First-principles data

1. rhombohedral copper(I) bromide (CuBr) (space group R3m, No. 160): HSE06 hybrid DFT computed least direct gap 2.35 eV [measured: CuBr (F-43m): band gap = 2.94 eV (298 K)]
2. Li2CuTaSe4 (space group P-42m): HSE06 hybrid DFT computed least direct gap 3.18 eV
3. Na2Sr2NI3 (space group R-3m): HSE06 hybrid DFT computed least direct gap 2.94 eV
4. rhombohedral Ba₂Li₂O₆Te (space group R-3m, No. 166): HSE06 hybrid DFT computed least direct gap 4.75 eV, density 5.71 g/cm³
5. RaPa2O6 (space group P4/mmm): HSE06 hybrid DFT computed least direct gap 4.93 eV
6. tetragonal F₄Li₂Mg (space group P4₁22, No. 91): HSE06 hybrid DFT computed least direct gap 10.12 eV
7. 4H-lead iodide: HSE06 hybrid DFT computed least direct gap 2.92 eV [measured: PbI2 (P63mc): band gap = 2.49 eV (nanostructure, 27 nm, 4 K, band-edge exciton photoluminescence peak wavelength)]
8. tetragonal chromium vanadate (CrVO₄) (space group I4₁md, No. 109): HSE06 hybrid DFT computed least direct gap 1.88 eV, density 4.76 g/cm³
9. orthorhombic Ag₂Cs₄Te₃ (space group Cmcm, No. 63): HSE06 hybrid DFT computed least direct gap 2.83 eV
10. tetragonal As₂KMgTl (space group I-4m2, No. 119): HSEsol computed least direct gap 0.15 eV, density 5.09 g/cm³
11. orthorhombic lithium iron(III) oxide (LiFeO₂) (space group Imma, No. 74): r²SCAN+U computed least direct gap 1.15 eV
12. cubic potassium fluoride (KF) (space group F-43m, No. 216): HSE06 hybrid DFT computed least direct gap 7.25 eV [measured: KF (Fm-3m): band gap = 11.0 eV]
13. orthorhombic Cl₃CsCu₂ (space group Cmcm, No. 63): HSE06 hybrid DFT computed least direct gap 3.43 eV [measured: Cl3CsCu2 (Cmcm): optical gap = 4.33 eV (film, 90 K, optical absorption)]
14. orthorhombic mercuric bromide (HgBr₂) (space group Pnma, No. 62): HSE06 hybrid DFT computed least direct gap 3.66 eV [measured: HgBr2 (Cmc21): band gap = 3.6 eV]
15. trigonal Mg₂P₂Sr (space group P-3m1, No. 164): r²SCANh computed least direct gap 3.11 eV, density 2.84 g/cm³, energy above competing phases -127 meV/atom
16. trigonal barium hexafluorophosphate (Ba(PF₆)₂) (space group P-3m1, No. 164): r²SCAN+rVV10 computed least direct gap 8.54 eV
17. hexagonal AgCs₃O (space group P6₃/mmc, No. 194): GGA-PBE computed least direct gap 1.44 eV
18. monoclinic Cl₃FPb₂ (space group P2/c, No. 13): HSE06 hybrid DFT computed least direct gap 4.50 eV, density 5.31 g/cm³, energy above competing phases 52 meV/atom
19. Ra2BN2H (space group Cmcm): r²SCANh computed least direct gap 2.86 eV, density 6.46 g/cm³, energy above competing phases 36 meV/atom
20. trigonal sodium tantalum chloride (NaTaCl₆) (space group P312, No. 149): HSE06 hybrid DFT computed least direct gap 4.11 eV
21. rhombohedral BrIZr (space group R3m, No. 160): HSE06 hybrid DFT computed least direct gap 1.76 eV
22. litharge (lead(II) oxide): HSE06 hybrid DFT computed least direct gap 3.23 eV [measured: smallest direct gap = 2.84 eV (300 K, optical absorption)]
23. CsZn4As3 (space group P4/mmm): HSE06 hybrid DFT computed least direct gap 0.55 eV, density 5.41 g/cm³, energy above competing phases -46 meV/atom
24. BeGeN2 (space group I-42d): GGA-PBE computed least direct gap 3.29 eV [measured: BeGeN2 (Pmc21): band gap = 4.9 eV (powder, diffuse reflectance)]
25. alpha-zirconium nitride chloride (space group Pmmn, No. 59): HSE06 hybrid DFT computed least direct gap 2.89 eV [measured: ZrNCl (R-3m): smallest direct gap = 3.4 eV (at an unstated temperature, by optical absorption)]
26. CuCoO(PO4) (space group C2/c): r²SCANh computed least direct gap 2.10 eV, density 4.53 g/cm³
27. CoGeO3 (space group Cmmm): r²SCAN+U computed least direct gap 2.29 eV
28. RbAgHfF6 (space group Cmcm): HSE06 hybrid DFT computed least direct gap 5.28 eV
29. monoclinic ordered Mg₀.₇₅Cd₀.₂₅S (space group Pm, No. 6): HSEsol computed least direct gap 3.63 eV, density 2.85 g/cm³, energy above competing phases 41 meV/atom
30. NaF (space group Pm-3m): HSE06 hybrid DFT computed least direct gap 8.81 eV [measured: NaF (Fm-3m): band gap = 11.9 eV]
31. orthorhombic BaBrSb (space group Pnma, No. 62): GGA-PBE computed least direct gap 0.80 eV
32. orthorhombic F₁₁LaZr₂ (space group Ibam, No. 72): PBE0 computed least direct gap 9.15 eV, density 3.99 g/cm³, energy above competing phases -12 meV/atom